Simulation summary

Formula; Space group; Method; Remark; Result; experiment
V3Mo2Rh intermetallic; P4/mmm, tetragonal; hybrid DFT (HSE06); -; density of electronic states g(E) within roughly 0.2 eV on either side of the Fermi level 0.448 states/eV per atom; -
ordered LaGe0.5Si0.5; Pmc2_1, orthorhombic; HSEsol+SOC; -; density of electronic states g(E) within roughly 0.2 eV on either side of the Fermi level 0.697 states/eV per atom; -
MnRu2Sn intermetallic; Fm-3m, cubic; optB86b-vdW+SOC; not the ground state; "density of electronic states g(E) within roughly 0.2 eV on either side of the Fermi level 0.775 states/eV per atom; highest spin moment of any atom 3.088 μ_B; highest atom-resolved orbital moment m_L in absolute value 0.048 μ_B"; ordered moment 3.4 μB (for Mn, 15 K, neutron powder diffraction)
YZn2Ga2; I4/mmm; DFT (LDA); -; density of electronic states g(E) within roughly 0.2 eV on either side of the Fermi level 0.220 states/eV per atom; -